{"compound": "Sn2Se3", "space_group": "R-3c", "system": "(0001) face, 13.0 Å film", "method": "PBEsol", "calculated band gap [eV]": 0.00}
{"compound": "Ti3WAl2C2", "space_group": "P3m1", "system": "(11-20) surface, 7.5 Å film", "method": "HSE03", "calculated band gap [eV]": 0.00}
{"compound": "HfNb2C3", "space_group": "P-3m1", "system": "(10-10) face, 8.3 Å film", "method": "PBEsol", "calculated band gap [eV]": 0.00}
{"compound": "In3AlP4", "space_group": "R-3m", "system": "(11-20) surface, 5.7 Å film", "method": "HSE06", "calculated band gap [eV]": 0.00, "experiment": "In3AlP4 (alloy, P63mc): band gap 2.05 eV (nanostructure, 300 K, cathodoluminescence)"}
{"compound": "AgCuIn2Te4", "space_group": "I-42m", "system": "(1 0 0) face, 15.8 Å film", "method": "N12-SX", "calculated band gap [eV]": 0.85}
{"compound": "InNiO3", "space_group": "R3c", "system": "(11-20) surface, 7.8 Å film", "method": "HISS", "calculated band gap [eV]": 1.56}
{"compound": "CuBiO3", "space_group": "P21/c", "method": "HSE06", "calculated band gap [eV]": 1.81}
{"compound": "TiTaO4", "space_group": "P21/c", "method": "HSE06", "calculated band gap [eV]": 1.47}